DFT results

AsSb₃Se₃Te₃ [Cm, no. 8], at p = 6 GPa
functional: PET-OMat-S+D3(BJ) (machine-learned potential)
V/N: 25 Å³/atom

HfSSe [P3m1, no. 156]
functional: PBE+D3(BJ)
V/N: 23 Å³/atom

BaCuF4 [Cmc21]
functional: PET-OMat-S (machine-learned potential)
V/N: 15 Å³/atom
experiment: volume = 14.46 Å³/atom (diffraction)

GaScN₂ [R3̄m, no. 166], ε_biax = +1% in the (101̄0) plane
functional: PET-OMat-S (machine-learned potential)
V/N: 11 Å³/atom

khatyrkite (CuAl₂)
functional: MACE-MPA-0 (machine-learned potential)
V/N: 15 Å³/atom
experiment: volume = 14.96 Å³/atom (diffraction)

Zn₅Ni₈B₄ [Cmmm, no. 65]
functional: DFT-PBE
V/N: 10 Å³/atom

La7Ni3 [P63mc], -1% biaxial strain in the (10-10) plane
functional: MACE-MPA-0 (machine-learned potential)
V/N: 28 Å³/atom
experiment: unstrained La7Ni3 (P63mc): volume = 28.83 Å³/atom (diffraction)

Sn₂GeSi₅ [Pm, no. 6], ε_biax = +4.5% in the (100) plane
functional: DFT (LDA)
V/N: 25 Å³/atom

Al₄GaAs₅ [R3m, no. 160]
functional: PET-OMat-S (machine-learned potential)
V/N: 24 Å³/atom

Sc₄In₂BN₇ [Imm2, no. 44]
functional: DFT-PBE
V/N: 12 Å³/atom

rhombohedral PZO [R3m, no. 160]
functional: DFT-r2SCAN
V/N: 15 Å³/atom
experiment: PbZrO3 (Pbam): volume = 14.27 Å³/atom (100 K, diffraction)

FeMnCoS₄ [Imma, no. 74]
functional: MACE-MPA-0 (machine-learned potential)
remark: not the ground state
V/N: 15 Å³/atom

Hf2TiMoO8 [P2/m]
functional: DFT-PBE
V/N: 12 Å³/atom

Si4C3Ge [P-4m2]
functional: DFT (LDA)
V/N: 12 Å³/atom

Ru₂WTi [P4/mmm, no. 123], ε_biax = +1.5% in the (001) plane
functional: DFT-PBEsol
V/N: 15 Å³/atom

CdHgSSe [Pmm2]
functional: Stillinger-Weber (force field)
V/N: 26 Å³/atom